Simulation summary

## SnSSe, two-dimensional structure, two layers, parallel, Se over Se
revPBE+D3 results
remark: doubtful
VBM depth below vacuum: 6.59 eV

## LiScSe2 [P-6m2]
DFT-PBE results
remark: doubtful
m$_e$*: 1.02 m₀

## PtPdGeSi [Pm]
AM05 results
D(E) averaged from about 0.4 eV below to about 0.4 eV above E$_F$: 0.270 states/eV per atom

## platinum(IV) selenide, two-dimensional structure, two layers, parallel, Se over Pt
PET-OMat-S+D3(BJ) (machine-learned potential) results
binding energy per unit area between the two layers: 0.483 J/m²

## ordered In$_{0.5}$Ga$_{0.5}$Se, two-dimensional structure, two layers, parallel, Se over In
r2SCAN+rVV10 results
computed smallest valence-to-conduction band gap at the same k-point: 1.448 eV

## ordered Si$_{0.5}$Ge$_{0.5}$S$_2$ [Pbcm], 2 + 2 superlattice
r2SCAN+rVV10 results
hole eff. mass (directional harmonic avg.): 1.634 m₀

## PdRh [P4/mmm], 1 + 1 superlattice
r2SCAN+rVV10 results
D(E) averaged from about 0.4 eV below to about 0.4 eV above E$_F$: 1.587 states/eV per atom
free-carrier plasma energy averaged over all directions: 7.901 eV
unscreened plasma energy in the basal plane: 7.904 eV
intraband plasma energy for polarisation parallel to the c axis: 7.895 eV
ρ$_{0λ}$ averaged over transport directions: 4.122 10⁻¹⁶ Ω m²
(ρλ)_ab: 4.262 10⁻¹⁶ Ω m²

## anti-K2NiF4-type Ca$_4$As$_2$O
MACE-MPA-0 (machine-learned potential) results
enthalpy of formation: -1.76 eV atom⁻¹

## Cu$_2$CoSn [Cmcm]
SevenNet-0 (machine-learned potential) results
volume per atom: 13.9 Å3/atom

## niobium(IV) selenide, two-dimensional structure, two layers, parallel, Se over Se
DFT (LDA) results
D(E) averaged from about 0.2 eV below to about 0.2 eV above E$_F$: 0.876 states/eV per atom
binding energy per unit area between the two layers: 0.158 J/m²

## gallium(III) antimonide, two-dimensional structure, two layers, parallel, Sb over Ga
rev-vdW-DF2 results
computed E$_{gap}$: 0.00 eV

## lead dibromide, two-dimensional structure, two layers, parallel, Br over a deeper Br
rev-vdW-DF2 results
E$_{vac}$ − E$_{CBM}$: 4.50 eV

## Bi2Se2Te, sheet, two layers, parallel, Se over Te
vdW-DF-cx results
VBM depth below vacuum: 5.65 eV

## In2GaAlAs2P2 [Cm], 4 + 4 superlattice
DFT-PBEsol results
calculated density: 4.647 g/cm^3
nearest-neighbor distance averaged over all atoms: 2.443 Å
cell length a: 13.55 Å
lattice parameter b: 4.081 Å
length of lattice vector c: 14.12 Å
angle β between the conventional lattice vectors a and c: 100.1 degrees

## indium(II) selenide, two-dimensional structure
MACE-MPA-0+D3(BJ) (machine-learned potential) results
enthalpy of formation: -0.44 eV atom⁻¹

## ZnGeAsP [I212121], 1 + 1 superlattice
PBEsol+D3(BJ) results
computed E$_{gap}$: 0.75 eV

## gallium(II) telluride, two-dimensional structure, two layers, parallel, Te over Te
DFT (LDA) results
E$_{vac}$ − E$_{CBM}$: 4.27 eV

## Th$_2$Sn$_3$Bi$_3$ [R$\bar{3}$m], 2 + 2 superlattice
DFT (LDA) results
D(E) averaged from about 0.4 eV below to about 0.4 eV above E$_F$: 0.611 states/eV per atom

## boron nitride, two-dimensional structure
hybrid DFT (HSE06) results
remark: doubtful: the step to a band edge, which was taken from another method's bands, may not hold here
computed smallest valence-to-conduction band gap at the same k-point: 6.099 eV

## tin(IV) selenide, two-dimensional structure
DFT (r2SCAN) results
E$_{vac}$ − E$_{CBM}$: 5.21 eV

## WSeTe, two-dimensional structure, two layers, turned 180°, Se over Te
HSE03 results
remark: doubtful
VBM depth below vacuum: 4.23 eV

## ordered Mg$_{0.5}$Zn$_{0.5}$SnSe$_2$ [Pm], 2 + 2 superlattice
DFT-PBE results
remark: doubtful: it includes the strain energy of another functional's geometry
enthalpy of formation: -0.56 eV atom⁻¹

## ordered Sn$_{0.5}$Ge$_{0.5}$S$_{0.75}$SeTe$_{0.25}$ [P3m1], 2 + 2 superlattice
rev-vdW-DF2 results
volume per atom: 23.8 Å3/atom

## ZnHg2STe2 [P3m1]
hybrid DFT (HSE06) results
computed E$_{gap}$: 0.00 eV

## gallium(III) phosphide
PBEsol+D3(BJ) results
volume per atom: 20.1 Å3/atom
observed: volume = 20.24 Å³/atom (diffraction)

## hexagonal gadolinium(III) oxide [P$\bar{3}$m1]
DFT-PBE results
enthalpy of formation: -3.41 eV atom⁻¹
observed: Gd2O3 (Ia-3): formation enthalpy = -1818 kJ/mol, or -3.7685 eV/atom

## ordered Al$_{0.5}$Ga$_{0.5}$P [P$\bar{4}$m2], 2 + 2 superlattice
PBE+D3 results
volume per atom: 20.8 Å3/atom

## ScSbTe$_3$, two-dimensional structure, two layers, parallel, Te over Sb
DFT (LDA) results
remark: doubtful: the gap is so narrow that the bands may be crossed or inverted
computed smallest valence-to-conduction band gap at the same k-point: 0.107 eV

## ordered Hf$_{0.5}$Zr$_{0.5}$SnS$_3$Se [P3m1], 1 + 1 superlattice
PBE+D3(BJ) results
calculated density: 5.166 g/cm^3
nearest-neighbor distance averaged over all atoms: 2.586 Å
cell length a: 3.671 Å
length of lattice vector c: 23.61 Å
average bond length from Zr to its 6 closest atoms: 2.618 Å
average bond length from Hf to its 6 closest atoms: 2.604 Å

## ordered Hf$_{0.5}$Ti$_{0.5}$GeSi [P2], 2 + 2 superlattice
WC results
remark: doubtful: it includes the strain energy of another functional's geometry
enthalpy of formation: -0.53 eV atom⁻¹

## PtNiSi [F$\bar{4}$3m]
MACE-MPA-0 (machine-learned potential) results
enthalpy of formation: -0.61 eV atom⁻¹

## Li$_2$GaSb [Fm$\bar{3}$m]
DFT-PBE results
enthalpy of formation: -0.41 eV atom⁻¹